compound	symmetry	system	functional	remark	result	measured
trigonal SnHf₂S₂Se₄	P3m1, No. 156	keeping the SnPt₂S₂Se₄ lattice	rev-vdW-DF2	-	calculated band gap 0.00 eV	-
infinite-layer SrCuO2	P4/mmm	-	DFT-LDA	-	volume 12.6 Å³/atom	-
cubic CoFe₇	Fm3̄m, No. 225	-	MS1	doubtful: the cells may be in different spin or electronic states, so their differences needn't come from the stated change	density of states within about 0.2 eV of the Fermi level 0.550 states/eV per atom; spin polarisation near the Fermi level -8.48 %; largest spin moment on one atom 0.954 μB	-
tetragonal SiH₈	I4̄m2, No. 119	-	vdW-DF-C09	-	calculated band gap 6.91 eV	-
orthorhombic Mo₂NbSnS₈	Amm2, No. 38	-2.4% axial strain in the [001] direction	DFT-LDA	-	density of states within about 0.4 eV of the Fermi level 0.454 states/eV per atom	-
Ga7P2As4Sb	R3m	-	HSE	-	mean electron mass 0.07 m_e	-
Nb2W5	R-3m	-	optPBE-vdW	-	density of states within about 0.2 eV of the Fermi level 0.426 states/eV per atom	-
orthorhombic Co₂PtNi	Amm2, No. 38	(100) in-plane biaxial strain of -1.5%	SOGGA	-	net moment 1.14 μB/atom	-
L10 CoPt	-	+3.38% shear, axes [100] and [001]	rSCAN	-	net moment 1.26 μB/atom	unstrained CoPt (P4/mmm): net moment = 1.2 μB/atom
rhombohedral Al₂PAs	R3̄m, No. 166	-	PET-OMat-S+D3(BJ) (machine-learned potential)	-	bulk modulus 71 GPa	-
orthorhombic Cs₄Cu₂PBi	Amm2, No. 38	-	DFT-LDA	-	hole mass (harmonic mean over directions) 0.889 m_e	-
hexagonal BaPb	P6₃/mmc, No. 194	-	optPBE-vdW	-	energy of formation -0.44 eV/atom	BaPb (Cmcm): formation enthalpy = -150 kJ/mol
monoclinic cobalt diselenide (CoSe₂)	C2/m, No. 12	-	r²SCAN	-	density of states within about 0.2 eV of the Fermi level 0.303 states/eV per atom	-
rhombohedral Ga₃B₄As₄Sb₃	R3m, No. 160	-	GGA-PBEsol	-	density of states within about 0.4 eV of the Fermi level 0.324 states/eV per atom	-
hexagonal Ni₃In	P6₃/mmc, No. 194	under an applied pressure of 4 GPa	r²SCAN	-	volume 12.4 Å³/atom	-
hexagonal MgAu₂Ga	P6₃/mmc, No. 194	(112̄0) in-plane biaxial strain of +1%	PET-OMat-S (machine-learned potential)	-	energy relative to the unstrained cell 1.495 meV/atom; mean in-plane stress, positive in tension 1.250 GPa	-